DFT results

At the PBEsol+DMFT at 600 K level, orthorhombic CoGaAlO4 (Imma) (double counting: following, kelvin: 600) shows an average long-lived magnetic moment of the Co atoms from DMFT of 2.9 μB. At the r²SCAN+rVV10 level, orthorhombic YbSBr (Pmmn) shows a formation enthalpy of -1.98 eV atom⁻¹. At the r²SCAN+rVV10 level, tetragonal K3ReO4 (I-42m) shows a cell volume per atom of 17.9 A^3/atom. At the DFT-HSE06 level, matlockite-type PbIF shows a calculated lowest direct bandgap of 2.63 eV. According to DFT-r2SCAN, cubic Ba2SnTe4 (Fd-3m) has a calculated density of 4.82 g/cc, a cohesion energy of 3.45 eV atom⁻¹ and a Fermi-level density of states of 0.09 per eV per atom. At the r²SCAN+rVV10 level, orthorhombic Cs4Au2O (Pmma) shows a calculated density of 5.94 g/cc, an E_compound − E_competing phases of 95 meV atom⁻¹ and a cohesion energy of 2.56 eV atom⁻¹. At the r²SCAN+rVV10 level, Co2HfSi (P63/mmc) shows a formation enthalpy of -0.52 eV atom⁻¹. According to DFT-r2SCAN, orthorhombic Sr2Pd (Pnma) has a calculated density of 4.77 g/cc, a cohesion energy of 2.97 eV atom⁻¹ and a Fermi-level density of states of 0.378 per eV per atom. According to r²SCAN+D4, triclinic (P3N3Cl6)(Cl2) (P1) has a calculated density of 1.99 g/cc and an E_compound − E_competing phases of 87 meV atom⁻¹. According to DFT-r2SCAN, rhombohedral KPd3BiS2 (R-3m) has a calculated density of 6.73 g/cc, an E_compound − E_competing phases of 140 meV atom⁻¹, a cohesion energy of 3.55 eV atom⁻¹ and a Fermi-level density of states of 0.19 per eV per atom. According to DFT-r2SCAN, the (111) surface of AgAuZn2 (Fm-3m) has a surface energy of 1.08 J/m². According to r²SCAN+U, MnSeO4·H2O (C2/c) has a total magnetic moment per atom of 0.00 μB/atom. At the r²SCAN+U level, Ca2CuUO6 (P2/m) shows a formation enthalpy of -2.84 eV atom⁻¹. At the r²SCAN+U level, triclinic Co8O(PO4)4Cl3 (P1) shows a largest local moment of 2.78 μB and an energy change from FM to the most stable non-FM ordering of -33 meV per magnetic atom. At the r²SCAN+rVV10 level, orthorhombic K2TlCl3 (Cmcm) shows a calculated bandgap of 3.01 eV. At the r²SCAN+rVV10 level, VO(OH) (Pnma) shows a cell volume per atom of 8.6 A^3/atom. At the DFT-PBEsol level, Si2ON2 (Cmc21) shows a cell volume per atom of 12.0 A^3/atom. In the lab, it shows a volume of 11.70 Å³/atom (diffraction). At the DFT-PBE level, simmonsite (Na2LiAlF6) shows a calculated bandgap of 7.20 eV. At the DFT-r2SCAN level, ThFe4Si4 (I4/mmm) shows a cell volume per atom of 13.2 A^3/atom. At the r²SCAN+rVV10 level, monoclinic Pb2MgF6 (P2_1) shows a calculated density of 7.55 g/cc and a cohesion energy of 4.47 eV atom⁻¹. According to DFT-PBE, orthorhombic Rb2CoO3 (Cmcm) has a calculated density of 3.73 g/cc and a cohesion energy of 3.91 eV atom⁻¹. According to r²SCAN+U, monoclinic MnOsO4 (P2_1/c) has a calculated density of 7.98 g/cc and a Fermi-level density of states of 0.24 per eV per atom. At the DFT-r2SCAN level, YBiCl6 (P-3) shows an electronic contribution to the dielectric constant from r2SCAN of 4.46. At the r²SCAN+rVV10 level, monoclinic PtIn2I8 (C2/m) shows a formation enthalpy of -0.44 eV atom⁻¹.